Simulation summary

## Rh₅CoAl₄ [P4/mmm]
HSE06 results
theoretical band gap: 0.0 eV

## Au3Ag12In [P4/mmm], neutral Kr interstitial, 32-atom cell, from the pure elements
PET-MAD-S 1.6 (machine-learned potential) results
formation energy: 7.0 eV

## TaTiCo₆ [Pmm2]
r2SCAN results
remark: doubtful
magnetic moment: 0.9 μB/atom

## CuIn₂PSe₂ (100) surface [I4̄m2], 6.2 Å film
PBEsol results
work function: 4.6 eV

## ZrPdTe₄ [P3̄m1], neutral Te interstitial, 24-atom cell
r²SCAN+rVV10 results
largest shift of a host atom: 0.374 Å

## ordered CaAs₁.₇₅P₀.₂₅ [Cm]
r2SCAN results
volume: 23 Å³/atom

## Ta₇V₆ (101̄1) surface [R3̄m], 8.6 Å film
PET-MAD-S 1.6 (machine-learned potential) results
surface energy: 2.8 J/m2

## ordered Pd₄Te₀.₅Se₀.₅ [C2]
r2SCAN results
formation energy: -0.1 eV/atom

## Pt₃Ag₂ (101̄1) surface [P3̄m1], 9.4 Å film
r²SCAN+SOC results
remark: doubtful: it includes the strain energy of another functional's geometry
surface energy: 1.6 J/m2

## Ba2InPbP [P21/m]
r²SCAN+SOC results
remark: doubtful: it includes the strain energy of another functional's geometry
formation energy: -0.9 eV/atom

## ZrMo₃S₅Te₃ [P3m1]
HSEsol results
largest spin moment on one atom: 0.310 μB

## Au₃InSb₂ (110) surface [I4/mmm], 8.4 Å film
r²SCAN+D3(BJ) results
surface energy: 0.6 J/m2

## Mg₅Rh₆Bi [C2/m], neutral Mg vacancy (site 1 of 3), 36-atom cell
PBEsol results
density of states within about 0.4 eV of the Fermi level: 0.501 states/eV per atom

## Ta₂WN₃ (112̄0) surface [P6̄m2], 8.7 Å film
LDA results
density of states within about 0.2 eV of the Fermi level: 0.386 states/eV per atom

## 1T-HfSe₂ [P3̄m1], S dopant on a Se site, 1 in 18
r²SCAN+D3(BJ) results
substitution energy: -0.5 eV

## perovskite CaSnO₃
r²SCAN+rVV10 results
theoretical widest gap near the Fermi level: 3.311 eV
theoretical gap between filled and empty levels: 3.311 eV
experimental value: optical gap = 4.44 eV (at an unstated temperature)

## In₄Ga₃PAs₆ [P1], neutral Ga vacancy (site 3 of 3), 28-atom cell, from the pure elements
PBEsol results
formation energy: 3.2 eV

## Ba₂HfZrF₁₂ [C222]
PBEsol results
remark: doubtful: two programs disagree under PBEsol
electron effective mass: 7.46 m_e

## BaSbO₂Cl (100) surface [Cmcm], 8.7 Å film
r²SCAN+D3(BJ) results
electron affinity: 3.9 eV

## Bi₃SbO₆ [Pc]
SevenNet-0 (machine-learned potential) results
elastic Debye temperature: 213.7 K

## La₆Co₂N (010) surface [C2/m], 3.8 Å film
WC results
remark: doubtful: it includes the strain energy of another functional's geometry
surface energy: 1.0 J/m2

## Cd₃Zn₅Se₄Te₄ [R3m], S dopant on a Se site (site 4 of 4), 1 in 12
PET-OMAD-S (machine-learned potential) results
substitution energy: -0.1 eV

## Pt₃TeS₄Se, sheet
r2SCAN results
theoretical widest gap near the Fermi level: 1.714 eV
theoretical gap between filled and empty levels: 1.714 eV

## Mg2NiBr6 [C2/m], sheet, 2 layers
HSE03 results
ionization potential: 7.6 eV